| Formula | Space group | Case | observed | Functional | Remark | Result |
|---|---|---|---|---|---|---|
| GaAl2As3 | P3m1 | Si substituting for As (next to 1 Al and 3 Ga), 1 in 12 | - | DFT (r2SCAN) | - | lattice constant a 4.003 Å; lattice constant c 9.868 Å; mean distance from the doped site to its 4 nearest neighbours 2.419 Å; change in volume per atom -0.077 % |
| Sc3Ru2Ir | P4/mmm | neutral Ru vacancy, 24-atom cell, from the pure elements | - | TM | doubtful: it includes the strain energy of another functional's geometry | formation energy 1.16 eV |
| Cd3Hg2S4Se | No. 22 | - | - | LC-ωPBE | - | calculated widest gap near the Fermi level 5.673 eV; calculated gap between filled and empty levels 5.673 eV |
| MnIr3Al2 | No. 164 | (10-10) surface plane, 7.3 Å film | - | hybrid DFT (HSE06) | doubtful: it includes the strain energy of another functional's geometry | surface energy 2.88 J/m² |
| NbW2Ge2Si4 | No. 42 | substitutional manganese impurity at the niobium site (Mn_{Nb}), 1 in 4 | - | r2SCAN+rVV10 | doubtful: it includes the strain energy of another functional's geometry | substitution energy 1.48 eV |
| Zr8Ir5RhCo2 | Cm | - | - | hybrid DFT (HSE06) | doubtful: it includes the strain energy of another functional's geometry | energy of mixing from Zr4Rh3Co and Zr4Ir3Co in the Pm structure -7.503 meV/atom |
| discandium trisulfide | No. 70 | substitutional arsenic impurity at the sulfur site (As_{S}) (site 1 of 2), 1 in 24 | - | DFT (r2SCAN) | - | lattice constant a 7.378 Å; lattice constant b 10.49 Å; lattice constant c 22.18 Å; mean distance from the doped site to its 4 nearest neighbours 2.705 Å; change in volume per atom 0.506 % |
| InAl5As5Sb | No. 8 | - | - | hybrid DFT (HSE06) | - | calculated widest gap near the Fermi level 1.587 eV; calculated gap between filled and empty levels 1.587 eV |
| Ba2SrLu4O9 | No. 146 | - | - | hybrid DFT (HSE06) | - | density 7.822 g/cm³; mean distance to the nearest neighbour 2.263 Å; lattice constant a 5.968 Å; lattice constant c 24.90 Å; mean distance from Ba to its 3 nearest neighbours 2.673 Å; mean distance from Sr to its 3 nearest neighbours 2.509 Å |
| SrCaGe | No. 216 | - | - | HSEsol | - | calculated smallest direct gap 0.886 eV |
| V4CP2N | No. 164 | neutral vacant nitrogen site (Va_{N}), 32-atom cell, from the pure elements | - | DFT-PBEsol | - | formation energy 1.83 eV |
| barium trisulfide | No. 41 | (100) surface plane, 10.3 Å film | BaS3 (P-421m): band gap 2.51 eV (nanostructure, diffuse reflectance) | hybrid DFT (HSE06) | - | calculated band gap 2.18 eV |
| MgBiS2Br | - | film, in (100) orientation,, about 13 Å thick (on the ordered crystal's own axes) | - | DFT-PBEsol | - | lattice constant a 3.906 Å; lattice constant b 9.450 Å; mean distance to the nearest neighbour 2.548 Å; height between the outermost atoms 10.93 Å |
| RuPd7 | No. 225 | substitutional molybdenum impurity at the ruthenium site (Mo_{Ru}), 1 in 4 | - | HLE17 | doubtful | density of states within about 0.4 eV of the Fermi level 1.509 states/eV per atom |
| La8Rh3Co | No. 166 | - | - | DFT (r2SCAN) | - | density of states within about 0.4 eV of the Fermi level 0.936 states/eV per atom |
| RbLi2BiCl6 | No. 148 | (11-20) surface plane, 9.9 Å film | - | HISS | doubtful: the cell's symmetry or starting geometry may have kept it from a lower structure | calculated band gap 4.80 eV |
| MgCdS2 | No. 160 | (11-20) surface plane, 10.2 Å film | - | DFT-PBEsol | - | electron affinity 3.92 eV |
| strontium metatantalate | No. 12 | - | SrTa2O6 (Pnma): band gap 4.4 eV (powder, diffuse-reflection absorption spectroscopy) | OFR2 | - | calculated band gap 4.16 eV |
| tetragonal SrHfO3 | I4/mcm | Ir substituting for Sr, 1 in 6 | - | DFT-PBEsol | doubtful | largest spin moment on one atom 1.926 μB |
| TiCuGeSi | No. 129 | (101) surface plane, 10.0 Å film | - | DFT (r2SCAN) | - | work function 5.07 eV |
| YRh2Zn3 | No. 191 | neutral vacant yttrium site (Va_{Y}), 36-atom cell | - | DFT (r2SCAN) | - | density of states within about 0.4 eV of the Fermi level 0.542 states/eV per atom |
| WMo2Cr | No. 123 | (110) surface plane, 4.3 Å film | - | SevenNet-0 (machine-learned potential) | - | surface energy 2.58 J/m² |
| Co2NiPd5 | P2/m | - | - | EAM (force field) | - | transverse speed of sound in a polycrystal 2.315 km/s; elastic Debye temperature 324.9 K |
| LaPdZnGe2 | I-4m2 | neutral Zn-on-Pd antisite, 25-atom cell | - | DFT (r2SCAN) | doubtful: the average over energy may be far from the value at the Fermi level itself, and can even change the other way | density of states within about 0.4 eV of the Fermi level 0.234 states/eV per atom |